Ba2PdHfO6 [Fm-3m] was studied in DFT (r2SCAN), where its density equals 7.99 g cm⁻³, its decomposition energy ΔEd (compound minus competing phases) equals 27 meV/atom and its cohesive energy of the solid equals 5.79 eV atom⁻¹.
Within r2SCAN+rVV10, Bi2TeSe5 [P-3m1] is found to have a magnetic moment of 0.00 μB/atom.
TiMn3Ir4 [Cmmm] was studied in r2SCAN with spin-orbit coupling in second variation, where its r2SCAN orbital moment on the atom with the largest magnetic moment equals 0.048 μ_B.
Within DFT (r2SCAN), Cu3RuO5 [P21/c] is found to have a maximum local magnetic moment of 0.91 μ_B, a spontaneous magnetization of 0.00 T and a FM stabilisation energy against the most favourable competing order of -69 meV per magnetic atom.
Hf2TiN [Immm] was studied in DFT (r2SCAN), where its density equals 10.72 g cm⁻³, its decomposition energy ΔEd (compound minus competing phases) equals 60 meV/atom, its cohesive energy of the solid equals 6.57 eV atom⁻¹ and its electronic density of states at the Fermi level N(EF) equals 0.45 per eV per atom.
CrSi2O5 [C2/m] was studied in r2SCAN linear response, Monte Carlo, where its T_N (linear response) equals 154 K.
rock-salt magnesium selenide (without spin polarization) was studied in DFT (r2SCAN), where its cell volume per atom equals 20.5 A^3/atom.
Within DFT (r2SCAN), NbV2Ga [Fm-3m] is found to have a formation energy of -0.31 eV atom⁻¹.
Sc2Zr3S5 [P-6m2] was studied in r2SCAN+rVV10, where its density equals 4.91 g cm⁻³, its decomposition energy ΔEd (compound minus competing phases) equals 49 meV/atom, its cohesive energy of the solid equals 6.14 eV atom⁻¹ and its electronic density of states at the Fermi level N(EF) equals 0.40 per eV per atom.
Within r2SCAN+rVV10, MgZrSnO4 [C2/m] is found to have a magnetic moment of 0.00 μB/atom.
Within r2SCAN+rVV10, BeGa2Te2 [P3m1] is found to have a formation energy of -0.31 eV atom⁻¹.
CuMgV2O6 [P-1] was studied in r2SCAN+U (remark: the magnetic order is undecided), where its maximum local magnetic moment equals 0.80 μ_B and its FM stabilisation energy against the most favourable competing order equals 1 meV per magnetic atom.
cuprous ferrite [R-3] was studied in hybrid DFT (HSE06), where its formation energy equals -1.16 eV atom⁻¹. In experiments on CuFeO2 (R-3m), the formation enthalpy is -127.3 kcal/mol (single crystal, 298 K).
Within DFT (r2SCAN), PbHf3O8 [P-42m] is found to have a magnetic moment of 0.00 μB/atom.
CuO [R-3c] was studied in r2SCAN+U, where its density equals 5.14 g cm⁻³ and its decomposition energy ΔEd (compound minus competing phases) equals 66 meV/atom. Experimentally, CuO (monoclinic, C2/c) has a density of 6.4 g/cm³ (298 K).
Cs2CuF6 [I4/mmm] was studied in DFT (r2SCAN), where its cell volume per atom equals 19.8 A^3/atom. When Cs2CuF6 (Fm-3m) is measured, the volume is 19.41 Å³/atom (diffraction).
TiMnFe4 [F-43m] was studied in DFT (r2SCAN), where its shear modulus equals 86 GPa and its E-modulus equals 218 GPa.
Within DFT (r2SCAN), LaCuZrN2 [Pm] is found to have a formation energy of -1.35 eV atom⁻¹.
GaSnF7 [P-1] was studied in r2SCAN+U+rVV10, where its density equals 5.12 g cm⁻³.
Within r2SCAN with spin-orbit coupling in second variation, ThFe [Cmcm] is found to have a r2SCAN orbital moment on the atom with the largest magnetic moment of 0.006 μ_B.
Within PBE0, SrHf(BO3)2 [R3] is found to have a calculated band-gap energy of 7.68 eV.
Within hybrid DFT (HSE06), clinoenstatite (MgSiO3) [P21/c] is found to have a calculated band-gap energy of 6.76 eV. In experiments on MgSiO3 (enstatite, Pbca), the band gap is 8.8 eV (300 K, normal-incidence specular reflectance).
Sc7Ni3P3S5 [R3m] was studied in DFT (r2SCAN), where its formation energy equals -1.62 eV atom⁻¹.
BaSn2O5 [C2/m] was studied in DFT (r2SCAN), where its density equals 6.38 g cm⁻³, its decomposition energy ΔEd (compound minus competing phases) equals 99 meV/atom and its cohesive energy of the solid equals 4.99 eV atom⁻¹.